Simulation summary

IrAl3 (P63/mmc), (0001) surface, 3.9 Å film
functional: rMS-RPBEl
specific surface energy: 1.8 J m⁻²

RhZrMg(100) surface (P4/nmm, tetragonal), 16.2 Å thick film
functional: HSE12s
theoretical E_gap: 0.0 eV

In₂Pt₃PdCa₄ (P1, triclinic)
functional: hybrid DFT (HSE06)
V/N: 23 A^3/atom

Ga₃CuEu(100) surface (I4mm, tetragonal), 8.4 Å thick film
functional: HISS
remark: not the ground state
theoretical E_gap: 0.0 eV

Ag3AsS4 (Pmn21), Na substituting for Ag (site 2 of 2), 1 in 12
functional: hybrid DFT (HSE06)
substitutional energy: -1.7 eV

Au4Cu4Ge (I4/mmm)
functional: DFT (r2SCAN)
unit cell dimension a: 8.476 Å
c-axis length: 3.752 Å

ordered W₀.₂₅Mo₀.₇₅Ru (P-6m2, hexagonal)
functional: hybrid DFT (HSE06)
density of states N(E) averaged over approximately EF ± 0.2 eV: 0.635 states/eV per atom

CoHfSi (I4/mmm, tetragonal)
functional: DFT-PBEsol
lowest ω_opt(Γ) (< 0 if imaginary): 108.9 cm^-1

HgCu₂SiS₃Se(010) surface (Cm, monoclinic), 15.5 Å thick film
functional: DFT (r2SCAN)
conduction band minimum below the vacuum level: 4.7 eV

La3CuSiS7 (P63), Bi substituting for Si, 1 in 4
functional: DFT (r2SCAN)
unit cell dimension a: 10.35 Å
c-axis length: 5.965 Å
average nearest-neighbor distance at the 4-coordinate dopant site: 2.553 Å
ΔV/V (per-atom volumes): 1.757 %

PdZrAs (P6₃/mmc, hexagonal), Ti replacing Zr (site 1 of 2), 1 out of 16
functional: DFT (r2SCAN)
remark: doubtful: the moment doesn't fit the electron count, so bands are partly filled on this k-mesh
net spin magnetisation per cell: 0.555 μ_B
highest spin magnetic moment among all atomic sites: 0.864 μ_B

CeNi2Ge2 (I4/mmm), (100) surface, 4.1 Å film
functional: DFT-PBEsol
magnetic moment: 0.1 μ_B/atom

lead hafnate (PbHfO₃) (C2/m, monoclinic), (110) surface, 3.7 Å thick film
functional: r2SCAN+rVV10
theoretical lowest direct bandgap: 3.933 eV
expt.: bulk PbHfO3 (perovskite, Pbam): band gap = 3.4 eV (optical measurement)

BiZnTi(001) surface (I4/mmm, tetragonal), 13.7 Å thick film
functional: DFT (LDA)
density of states N(E) averaged over approximately EF ± 0.2 eV: 0.651 states/eV per atom

Hg₃STe₂ (Cm, monoclinic), neutral vacancy on the S sublattice, 36 atoms/cell
functional: PBE0
theoretical width of the largest electronic gap close to EF: 1.561 eV
theoretical energy gap between occupied and unoccupied states: 1.561 eV

InAgAu₂Y₃Mg₂(110) surface (Amm2, orthorhombic), 3.8 Å thick film
functional: DFT-PBEsol
work function Φ: 3.3 eV

ordered NaBr₀.₂₅I₀.₇₅ (Pm-3m, cubic)
functional: BLYP
theoretical width of the largest electronic gap close to EF: 3.832 eV
theoretical energy gap between occupied and unoccupied states: 3.832 eV

TaZr₄N₄(001) surface (I4/m, tetragonal), 6.9 Å thick film
functional: optPBE-vdW
remark: doubtful: it includes the strain energy of another functional's geometry
specific surface energy: 1.7 J m⁻²

RuCs₄O₄(001) surface (I4/m, tetragonal), 11.8 Å thick film
functional: DFT (r2SCAN)
remark: not the ground state
specific surface energy: 0.2 J m⁻²

half-Heusler IrNbGe (F-43m, cubic)
functional: hybrid DFT (HSE06)
theoretical width of the largest electronic gap close to EF: 1.304 eV
theoretical energy gap between occupied and unoccupied states: 1.304 eV

In3GeO6 (Cmc21), Al substituting for In (5-fold site), 1 in 12
functional: hybrid DFT (HSE06)
density of states N(E) averaged over approximately EF ± 0.4 eV: 0.091 states/eV per atom

SrMo6Se8 (R-3), Cr substituting for Mo, 1 in 12
functional: HISS
remark: doubtful: the cells may differ in a second way, such as a distortion that only some of them made, so their differences needn't come from the stated change
density of states N(E) averaged over approximately EF ± 0.4 eV: 0.230 states/eV per atom

NiPd₂(100) surface (I4/mmm, tetragonal), 4.1 Å thick film
functional: hybrid DFT (HSE06)
density of states N(E) averaged over approximately EF ± 0.2 eV: 0.347 states/eV per atom
spin polarization near the Fermi level: -24.42 %
highest spin magnetic moment among all atomic sites: 1.528 μ_B

Ca4Mn5CuNi2As8 (Fmm2)
functional: PET-OMat-S (machine-learned potential)
modulus of rigidity (Hill average): 17.03 GPa
Young's modulus E in the Hill approximation: 47.23 GPa
highest Γ-point phonon frequency of the simulation cell: 290.4 cm^-1
excess enthalpy over a mechanical mixture of P-4m2 Ca₂Cu₃NiAs₄ and P-4m2 Ca₂Mn₃NiAs₄: -10.48 meV atom⁻¹
polycrystalline Poisson's ratio ν (Hill average): 0.387
polycrystalline P-wave velocity: 4.034 km s⁻¹

titanium monosilicide (TiSi) (Cmmm, orthorhombic), neutral vacancy on the Si sublattice, 32 atoms/cell
functional: WC
density of states N(E) averaged over approximately EF ± 0.4 eV: 0.672 states/eV per atom

Al₄CuMo (I4/mmm, tetragonal), In replacing Al, 1 out of 16
functional: DFT-PBEsol
density of states N(E) averaged over approximately EF ± 0.4 eV: 0.185 states/eV per atom

ordered HgS₀.₅Se₀.₅ (I-42d, tetragonal)
functional: DFT-PBEsol
modulus of rigidity (Hill average): 15.02 GPa
Young's modulus E in the Hill approximation: 41.33 GPa
elastic stiffness coefficient c11: 66.22 GPa
elastic stiffness coefficient c12: 50.21 GPa
elastic stiffness coefficient c13: 50.33 GPa
elastic stiffness coefficient c33: 66.05 GPa

Sr2MgSb2 (Cmc21)
functional: DFT (r2SCAN)
formation energy per atom: -1.1 eV atom⁻¹

hafnium germanate (HfGeO₄) (I4₁/amd, tetragonal)
functional: DFT (r2SCAN)
electron band mass: 0.47 m_e

AlMn₄C₂As (P-6m2, hexagonal)
functional: MACE-MPA-0 (machine-learned potential)
formation energy per atom: -0.2 eV atom⁻¹

calcium nitride hydride (Ca₂NH) (Fd-3m, cubic), (001) surface, 12.5 Å thick film
functional: DFT-PBEsol
ionisation energy: 3.1 eV

SnRu₅Sc₆ (Immm, orthorhombic)
functional: PET-OMat-S (machine-learned potential)
lowest ω_opt(Γ) (< 0 if imaginary): 86.22 cm^-1